Calculated properties

rVV10 gives CuCaB (P-6m2) an E_form of 0.13 eV atom⁻¹. DFT (PBEsol) predicts that Zr2NiS4 (Cm) has an E_form of -1.46 eV atom⁻¹. PET-OMAD-S (machine-learned potential) predicts that Si2Se3S (Fmm2) has an E_form of 0.11 eV atom⁻¹. r2SCAN meta-GGA gives TaNS (C2/m) an E_form of -0.99 eV atom⁻¹. TM gives GaZnRhIr (F-43m) an E_form of -0.55 eV atom⁻¹. rMS-RPBEl predicts that Fe2YGeSi (I4mm) (remark: doubtful) has an E_form of -0.54 eV atom⁻¹. When LuPO4 (I41/amd) is measured, the formation enthalpy is -1956 kJ/mol (powder, 298.15 K, oxide-melt solution calorimetry). HSE06 hybrid DFT gives LuPO4 (P4/nbm) an E_form of -2.98 eV atom⁻¹. Measurements on LaAsO4 (P21/c) find a formation enthalpy of -1556.9 kJ/mol (298 K). r2SCAN meta-GGA gives LaAsO4 (I4_1/amd) an E_form of -2.60 eV atom⁻¹. r2SCAN+SOC predicts that In2SrBaN2 (Imma) has an E_form of -0.54 eV atom⁻¹. DFT (PBEsol) predicts that Ag2SrBaP2 (P-3m1) has an E_form of -0.79 eV atom⁻¹. TM predicts that Mg2AsH (R-3m) has an E_form of -0.38 eV atom⁻¹. SG4 gives Al2In2As3Sb (R3m) an E_form of -0.15 eV atom⁻¹. r2SCAN meta-GGA predicts that PbAgCuSrSSe3 (P1) has an E_form of -0.73 eV atom⁻¹. mBEEF predicts that TiHf2Mg (P4/mmm) has an E_form of 0.03 eV atom⁻¹. r2SCAN meta-GGA gives Mg2ZrS3O (Cm) an E_form of -1.97 eV atom⁻¹. r2SCAN meta-GGA gives MoTa (C2/m) an E_form of -0.17 eV atom⁻¹.